Simulation summary

At the GFN1-xTB (tight binding) level, ordered AlP₀.₂As₀.₆Sb₀.₂ (space group Imm2) shows a lowest q = 0 optical phonon frequency ν_opt (minus sign if imaginary) of -27.06 cm-1.
At the HSE06+D3 level, C₁₀H₆O₆ (space group C2/c) (P = 1.5 GPa) shows a volume of 9.3 A^3/atom. In experiments on C10H6O6 (C2/c) at ambient pressure, the volume is 10.47 Å³/atom (296 K, diffraction).
At the PBEsol+DMFT level, La2NiAl4Ge2 (space group I4/mmm) (-1.2% biaxial strain in the (100) plane) shows a calculated band gap of 0.00 eV.
At the DFT-PBEsol level, Y2Zn17 (space group R-3m) (+2.4% biaxial strain in the (0001) plane) (remark: doubtful: two programs disagree under PBEsol) shows a RI at 589 nm of 4.136.
According to CAM-B3LYP, YLuAl₂O₆ (space group P-3m1) (constrained to the YLuSc₂O₆ lattice) has a calculated min. direct gap of 7.847 eV.
At the DFT-PBEsol level, ScMn₃Cu₁₂ (space group P4/mmm) (remark: not the ground state) shows a net magnetization of 0.76 μB per atom.
According to DFT-PBEsol, Ca₃PtCu (space group P2₁/m) has an E_form of -0.46 eV/atom.
According to PET-MAD-S 1.6 (machine-learned potential), CdPb₃S₂SeTe (space group I4mm) has a lowest q = 0 optical phonon frequency ν_opt (minus sign if imaginary) of -66.95 cm-1.
At the optB88-vdW level, CaCrO2 (space group P4/mmm) (remark: not the ground state) shows a N(E) within ~0.2 eV of EF of 0.589 states/eV per atom, an average Fermi velocity of 2.430 10⁵ m/s and a largest local spin magnetic moment μ_spin of 2.680 μB.
According to HSE06+BSE, Li2TeCl6 (space group P-31m) has an exciton binding energy (lowest direct state) of 0.643 eV, an energy of the first bright exciton of 2.934 eV and a n(589 nm) with excitonic effects of 2.250.
At the HSE06+D3(BJ) level, AuS₂TaO₇ (space group Cmcm) shows a calculated band gap of 2.89 eV.
At the HSE12 level, MnN (space group I4/mmm) (+1% biaxial strain in the (001) plane) shows a net magnetization of 0.00 μB per atom.
According to HSEsol, HfO₂ (hafnium oxide) (space group Fm-3m) (constrained to the NpO₂ lattice) has a calculated min. direct gap of 4.750 eV. When unstrained HfO2 (phase not stated) is measured, the smallest direct gap is 5.9 eV.
At the DFT-PBEsol level, SrRhO3 (space group P63/mmc) (remark: doubtful) shows a k at 193 nm of 1.395.
According to r2SCAN+rVV10, InB₂N₂Sb (space group P3m1) has a N(E) within ~0.2 eV of EF of 0.141 states/eV per atom.
At the DFT-r2SCAN level, MgBi₂O₆ (space group C2/m) shows a mean Mg-site bond distance (CN = 4) of 2.145 Å.